First-principles data

PBEsol predicts that Ge2SeTe (No. 8) (ε = +1.5% along [010], all other strain components zero) (remark: doubtful: the gap is so narrow that the bands may be inverted) has an electron effective mass m* of 0.13 m_e.
GFN1-xTB (tight binding) predicts that SiC7 (P-43m) has an atomic volume of 7.0 A^3/atom.
PBEsol predicts that zirconium orthosilicate (No. 65) (pressure: 3 GPa) has an electron effective mass m* of 0.59 m_e.
optB88-vdW gives Ru2CoSn (Pm-3m) a density of electronic states g(E) within roughly 0.4 eV on either side of the Fermi level of 1.323 states/eV per atom, a spin polarization near the Fermi level of -21.05 % and a maximum local spin moment of 1.917 μ_B.
LDA predicts that Mn2SbP2 (No. 194) has a density of electronic states g(E) within roughly 0.2 eV on either side of the Fermi level of 0.698 states/eV per atom, a spin polarization near the Fermi level of -19.47 % and a maximum local spin moment of 1.954 μ_B.
CHGNet 0.3.0 (machine-learned potential) gives La2FeAlO6 (No. 148) an atomic volume of 11.8 A^3/atom.
PBEsol gives W3Mo2 (No. 12) (-1% biaxial strain parallel to (010)) a density of electronic states g(E) within roughly 0.2 eV on either side of the Fermi level of 0.530 states/eV per atom.
PBE gives IrCo2Ni (No. 156) (under uniaxial strain of +0.5% in the [1-100] direction) an a of 2.625 angstrom, a c-axis length of 16.35 angstrom, a volumetric mass density of 12.60 g/cc, an avg. NN distance rNN of 2.497 angstrom, a shortest center-to-vertex distance in the Ir coordination polyhedron of 2.602 angstrom and a longest Ir bond length in the first coordination shell of 2.628 angstrom.
PBEsol predicts that tetragonal perovskite BTO (+2.4% biaxial strain parallel to (100), zero out-of-plane strain) has an avg. NN distance rNN of 2.086 angstrom, a shortest center-to-vertex distance in the Ba coordination polyhedron of 2.790 angstrom and a longest Ba bond length in the first coordination shell of 2.990 angstrom.
Experiment gives HfO2 (phase not stated) a smallest direct gap of 5.9 eV. PBEsol predicts that rutile hafnia has a theoretical Eg (direct) of 3.886 eV.
PBEsol predicts that TlPI4 (Cmmm) has an atomic volume of 38.5 A^3/atom.
PBEsol predicts that Ge3Si5 (No. 156) (applied [1-100]–[0001] shear of +3.38%) has a theoretical Eg (direct) of 0.437 eV.
PBEsol gives cobalt monosilicide (No. 221) (keeping the OsSi lattice) a density of electronic states g(E) within roughly 0.2 eV on either side of the Fermi level of 0.727 states/eV per atom, a spin polarization near the Fermi level of -48.67 % and a maximum local spin moment of 0.821 μ_B.
r2SCAN gives PbCd2SeTe2 (Imm2) a hole eff. mass (directional harmonic avg.) of 0.688 m_e.
LDA predicts that zirconium ditelluride (No. 164) has a lowest zone-centre optic mode frequency (negative when imaginary) of 103.6 1/cm.
PBE gives SnSiC2 (No. 115) (under uniaxial strain of -0.8% in the [100] direction) an atomic volume of 13.1 A^3/atom.
PBEsol predicts that MgCuAl4O8 (No. 216) (ε = +2% along [001], all other strain components zero) (remark: doubtful) has a density of electronic states g(E) within roughly 0.4 eV on either side of the Fermi level of 0.239 states/eV per atom and a spin polarization near the Fermi level of -76.70 %.
PBE gives ScInAl2O6 (R3) (remark: doubtful: it includes the strain energy of another functional's geometry) a ΔHf of -2.69 eV per atom.
EAM (force field) gives FeCoNi (No. 156) an atomic volume of 11.2 A^3/atom.
r2SCAN gives PtCuAsS2 (No. 36) (ε = +2.4% along [010], all other strain components zero) an avg. NN distance rNN of 2.307 angstrom, a shortest center-to-vertex distance in the As coordination polyhedron of 2.288 angstrom and a longest As bond length in the first coordination shell of 2.470 angstrom.
PET-MAD-S 1.6 (machine-learned potential) predicts that NbCu5 (No. 182) has a second-order elastic constant C44 of 34.59 GPa, a polycrystalline Poisson's ratio ν (Hill average) of 0.352, a longitudinal sound velocity vl (polycrystalline) of 5.001 km s⁻¹, a polycrystalline transverse sound velocity of 2.391 km s⁻¹ and a θD from the mean sound velocity of 342.9 K.
GFN1-xTB (tight binding) predicts that GeSi3C4 (No. 156) (under uniaxial strain of +0.75% in the [0001] direction) has an atomic volume of 11.6 A^3/atom.
PBEsol predicts that SrCaHfPbO6 (No. 216) has a theoretical Eg (direct) of 2.644 eV.
mBJ predicts that lithium hexafluoroplatinate(IV) (No. 136) (remark: doubtful) has an electron effective mass m* of 2.82 m_e.
MACE-MPA-0 (machine-learned potential) gives Pb2SiC (Cm) an atomic volume of 24.6 A^3/atom.
LDA gives NaIn (C2/m) (remark: doubtful: it includes the strain energy of another functional's geometry) a ΔHf of -0.08 eV per atom.
r2SCAN+rVV10 predicts that WMoTe4 (No. 187) (under uniaxial strain of +1.6% in the [1-100] direction) has an atomic volume of 25.9 A^3/atom.
PBEsol predicts that Au5Sb (No. 155) (+1.6% biaxial strain parallel to (0001), zero out-of-plane strain) has an avg. NN distance rNN of 2.894 angstrom, a shortest center-to-vertex distance in the Sb coordination polyhedron of 2.946 angstrom and a longest Sb bond length in the first coordination shell of 3.042 angstrom.
PBEsol predicts that Cu2ZnO4 (No. 141) (-1.5% biaxial strain parallel to (100), zero out-of-plane strain) has an energy relative to the unstrained structure of 3.980 meV per atom and an average in-plane stress (tensile positive) of -3.526 GPa.
PBE+U gives EuCoAl (No. 62) an a of 7.677 angstrom, a length of lattice vector b of 4.574 angstrom and a c-axis length of 6.738 angstrom.
In experiments on GaAs (F-43m), the volume is 22.59 Å³/atom (diffraction). GFN1-xTB (tight binding) predicts that zinc-blende GaAs (F-43m) has an atomic volume of 24.1 A^3/atom.
r2SCAN+SOC gives WP (P-6m2) a density of states at the Fermi energy of 0.362 states/eV per atom and a Fermi-surface average of vF of 6.962 10⁵ m/s.